Computed values

formula & symmetry & case & method & remark & result & experiment \\
\hline
In$_{6}$AlP$_{5}$As$_{2}$ & #160 & - & GFN1-xTB (tight binding) & - & lowest Γ-point phonon frequency excluding acoustic modes (imaginary reported as negative) 21.99 cm-1 & - \\
full-Heusler NbFe$_{2}$Al & #225 & - & PBE & - & ΔH$_{f}$ -0.40 eV/atom & - \\
HgZnTe2 & R3m & +3% biaxial strain in the (0001) plane, other dimensions held & rev-vdW-DF2 & - & strain-induced change in total energy 15.45 meV atom⁻¹; mean in-plane stress (negative in compression) 2.364 GPa & - \\
MgRu2 & Fd-3m & - & PBEsol & - & average volume per atom 15.6 Å^3/atom & - \\
baddeleyite-type hafnium dioxide & - & - & LDA & doubtful: it includes the strain energy of another functional's geometry & E − E$_{fluorite}$ -59.81 meV atom⁻¹ & - \\
Ge$_{2}$O$_{3}$ & #14 & - & MACE-MPA-0 (machine-learned potential) & - & bulk modulus K 97 GPa & - \\
Ta$_{2}$W$_{3}$ & #69 & (010) plane strained biaxially by +2.4% & PBEsol & - & a 3.265 Å; b lattice parameter 4.439 Å; lattice constant c 23.06 Å; ρ 18.16 g/cc; average distance from each atom to its closest neighbor 2.755 Å; min. Ta–1NN distance 2.755 Å & - \\
YGa$_{4}$AlN$_{6}$ & #8 & - & SevenNet-l3i5 (machine-learned potential) & - & bulk modulus K 154 GPa & - \\
RbMn$_{2}$VO$_{7}$ & #13 & - & PBE+U & - & ΔH$_{f}$ -1.82 eV/atom & - \\
MgIn$_{3}$ & #221 & - & LDA & - & DOS within ~0.2 eV of E$_{F}$ 0.375 states/eV per atom; mean magnitude of the group velocity on the Fermi surface 13.01 10⁵ m/s & - \\
MgAl$_{2}$HfO$_{6}$ & #123 & - & LAK & doubtful & average electron effective mass 0.73 m₀ & - \\
Ta2O5 & Pmmn & +1.5% biaxial strain in the (001) plane & PBEsol & - & strain-induced change in total energy 10.08 meV atom⁻¹; mean in-plane stress (negative in compression) 7.791 GPa & - \\
TiReS$_{3}$Se & #156 & - & PBE+D3(BJ) & - & DOS within ~0.2 eV of E$_{F}$ 0.641 states/eV per atom & - \\
Na$_{6}$CS & #47 & - & PBEsol & - & a 4.839 Å; b lattice parameter 5.204 Å; lattice constant c 8.347 Å; ρ 1.438 g/cc; average distance from each atom to its closest neighbor 2.580 Å; min. Na–1NN distance 2.526 Å & - \\
MgCdZn$_{2}$Si$_{2}$O$_{8}$ & #5 & - & WC & - & average electron effective mass 0.34 m₀ & - \\
Si$_{2}$CO$_{6}$ & #5 & 6 GPa & SevenNet-l3i5 (machine-learned potential) & - & average volume per atom 10.0 Å^3/atom & - \\
GaAl$_{3}$N$_{4}$ & #156 & uniaxial ε_[0001] = +1.6%, ε$_{⊥}$ = 0 & LDA & - & lowest Γ-point phonon frequency excluding acoustic modes (imaginary reported as negative) 131.2 cm-1 & - \\
Co$_{4}$MgPb & #187 & 10 GPa & LDA & - & computed bandgap 0.00 eV & - \\
RuPd$_{2}$Co$_{3}$Si$_{3}$ & #38 & +0.75% shear deformation between [001] and [100] & PBEsol & - & magnetic moment 0.23 μB per atom & - \\
GaAl$_{2}$As$_{3}$ & #44 & (001) plane strained biaxially by +2% & rev-vdW-DF2 & - & average electron effective mass 0.08 m₀ & - \\
Zn$_{6}$SnO$_{8}$ & #225 & - & LDA & - & directionally averaged hole effective mass (harmonic mean) 0.797 m₀; Voigt–Reuss–Hill shear modulus 65.16 GPa; E$_{Hill}$ 173.2 GPa; c$_{11}$ 229.9 GPa; c$_{12}$ 137.8 GPa & - \\
CoNi$_{2}$RhAl$_{4}$ & #47 & - & SCAN & - & computed bandgap 0.00 eV & - \\
Ca$_{3}$NF$_{3}$ & #221 & - & PBEsol & - & average volume per atom 15.4 Å^3/atom & - \\
HfZrS2Se2 & - & sheet, +2% biaxial strain in its plane & revPBE & - & conduction band minimum below the vacuum level 5.09 eV & - \\
SnPt$_{3}$Se$_{8}$ & - & nanosheet & LDA & - & computed smallest direct gap 1.212 eV & - \\
Sn$_{3}$SeTe$_{2}$ & #164 & - & PBEsol & - & lowest Γ-point phonon frequency excluding acoustic modes (imaginary reported as negative) 27.48 cm-1 & - \\
Nb$_{10}$FeSn$_{7}$ & #162 & - & PBE & - & average volume per atom 19.2 Å^3/atom & - \\
cubic ruthenium ditelluride & - & - & r2SCAN & - & average volume per atom 22.3 Å^3/atom & volume = 21.75 Å³/atom (diffraction) \\
Ti$_{2}$GaC MAX phase & #194 & +3.6% shear deformation between [0001] and [11$\bar{2}$0] & PBEsol & - & DOS within ~0.2 eV of E$_{F}$ 0.333 states/eV per atom; strain-induced change in total energy 6.129 meV atom⁻¹; shear stress 4.039 GPa & - \\
α-cristobalite-like carbon dioxide & - & - & PBE & - & computed smallest direct gap 6.802 eV & - \\
ZrNbTa$_{2}$Si$_{2}$ & #38 & 6 GPa & r2SCAN & - & average volume per atom 16.6 Å^3/atom & - \\
Si$_{3}$C & #115 & - & PBEsol & - & average volume per atom 14.6 Å^3/atom & - \\